DFT results

monoclinic YInGa4N6 (space group Cm), +1.2% biaxial strain parallel to (010) by DFT-PBE -> unit-cell edge length a 5.932 Å, length of lattice vector b 10.08 Å, lattice parameter c 5.419 Å, density 5.806 g/cm³, mean nearest-neighbour (NN) spacing 2.020 Å, minimum first-shell distance around Y 2.263 Å
trigonal ordered Sn0.375Ge0.625 (space group P3m1), at a pressure of 0.5 GPa by DFT-PBE -> unit-cell edge length a 4.273 Å, lattice parameter c 14.24 Å, density 5.306 g/cm³, mean nearest-neighbour (NN) spacing 2.589 Å, minimum first-shell distance around Ge 2.493 Å, longest Ge bond length in the first coordination shell 2.688 Å
monoclinic ordered Cd0.625Hg0.375Te (space group Cm) by DFT-PBE -> unit-cell edge length a 30.73 Å, length of lattice vector b 4.700 Å, lattice parameter c 8.117 Å, density 6.211 g/cm³, mean nearest-neighbour (NN) spacing 2.869 Å, conventional unit-cell parameter β 94.95 degrees
D0a NbNi3, +1.2% biaxial strain parallel to (010) by DFT-r2SCAN -> unit-cell edge length a 4.267 Å, length of lattice vector b 5.019 Å, lattice parameter c 4.565 Å, density 9.138 g/cm³, mean nearest-neighbour (NN) spacing 2.507 Å, minimum first-shell distance around Ni 2.504 Å; vs experiment: NbNi3 (Pmmn): a = 4.25, b = 5.11, c = 4.54 Å (diffraction, on the paper's own axes)
rhombohedral ordered Ge0.25Si0.75 (space group R3m), at a pressure of 1 GPa by DFT-PBEsol -> unit-cell edge length a 3.874 Å, lattice parameter c 18.96 Å, density 3.171 g/cm³, mean nearest-neighbour (NN) spacing 2.358 Å, minimum first-shell distance around Si 2.343 Å, longest Si bond length in the first coordination shell 2.400 Å
SnSi2O6 (space group C222) by DFT-PBEsol -> unit-cell edge length a 5.217 Å, length of lattice vector b 9.554 Å, lattice parameter c 5.874 Å, density 3.073 g/cm³, mean nearest-neighbour (NN) spacing 1.654 Å, minimum first-shell distance around Sn 1.928 Å
hexagonal Pd2Si (palladium silicide) (space group P63/mmc), at a pressure of 10 GPa by DFT-PBE -> unit-cell edge length a 4.157 Å, lattice parameter c 5.506 Å, density 9.711 g/cm³, mean nearest-neighbour (NN) spacing 2.518 Å; vs experiment: Pd2Si (hexagonal) at ambient pressure: density 9.462 g/cm³ (large cell with 96 formula units, X-ray density)
orthorhombic NbOsO4 (space group Cmmm), under uniaxial strain of +2% in the [100] direction by DFT-r2SCAN -> unit-cell edge length a 6.964 Å, length of lattice vector b 6.909 Å, density 8.466 g/cm³, mean nearest-neighbour (NN) spacing 2.015 Å, minimum first-shell distance around O 2.011 Å, longest O bond length in the first coordination shell 2.036 Å
trigonal ordered W0.5Mo0.5S0.5Te1.5 (space group P3m1), +2% biaxial strain parallel to (0001) by rev-vdW-DF2 -> unit-cell edge length a 3.510 Å, lattice parameter c 13.48 Å, density 8.019 g/cm³, mean nearest-neighbour (NN) spacing 2.650 Å, minimum first-shell distance around Mo 2.479 Å, longest Mo bond length in the first coordination shell 2.746 Å
LiMnRhO4 (space group Imma), +2% uniaxial strain along [100] by DFT-PBEsol -> unit-cell edge length a 5.831 Å, length of lattice vector b 6.058 Å, lattice parameter c 8.108 Å, density 5.306 g/cm³, mean nearest-neighbour (NN) spacing 1.932 Å, minimum first-shell distance around Mn 1.894 Å
hexagonal ordered W0.5Mo0.5C (space group P63/mmc), +0.75% biaxial strain parallel to (0001) by DFT-PBEsol -> unit-cell edge length a 2.918 Å, lattice parameter c 11.31 Å, density 12.10 g/cm³, mean nearest-neighbour (NN) spacing 2.192 Å, minimum first-shell distance around W 2.212 Å, longest W bond length in the first coordination shell 2.212 Å; vs experiment: unstrained W0.5Mo0.5C (hexagonal P6_3/mmc, P63/mmc): a = 2.907, c = 11.372 Å (ceramic, X-ray diffraction)
monoclinic PtPdSi2 (space group P21/m) by DFT-PBEsol -> unit-cell edge length a 5.545 Å, length of lattice vector b 3.551 Å, lattice parameter c 5.984 Å, density 10.08 g/cm³, mean nearest-neighbour (NN) spacing 2.426 Å, conventional unit-cell parameter β 90.14 degrees
monoclinic LuZrPtAu3 (space group Cm), at a pressure of 8 GPa by DFT-PBE -> unit-cell edge length a 9.417 Å, length of lattice vector b 3.528 Å, lattice parameter c 7.118 Å, density 15.92 g/cm³, mean nearest-neighbour (NN) spacing 2.833 Å, minimum first-shell distance around Pt 2.763 Å
cuprite-type argentous oxide (space group Pn-3m) by DFT (LDA) -> unit-cell edge length a 4.639 Å, density 7.707 g/cm³, mean nearest-neighbour (NN) spacing 2.009 Å; vs experiment: a = 4.76 Å, density 7.143 g/cm³ (cubic, 289.8 K)
rhombohedral In6WO12 (space group R-3), -1.5% biaxial strain parallel to (0001) by DFT-PBEsol -> unit-cell edge length a 9.358 Å, lattice parameter c 9.063 Å, density 7.717 g/cm³, mean nearest-neighbour (NN) spacing 2.005 Å, minimum first-shell distance around W 1.928 Å, longest W bond length in the first coordination shell 1.928 Å; vs experiment: unstrained In6WO12 (rhombohedral, R-3): a = 9.48, c = 8.941 Å (powder, X-ray diffraction)
hexagonal ordered Ge1.5Si1.5N4 (space group P-6) by DFT-PBE -> unit-cell edge length a 7.891 Å, lattice parameter c 3.017 Å, density 4.228 g/cm³, mean nearest-neighbour (NN) spacing 1.776 Å, minimum first-shell distance around N 1.743 Å, longest N bond length in the first coordination shell 1.871 Å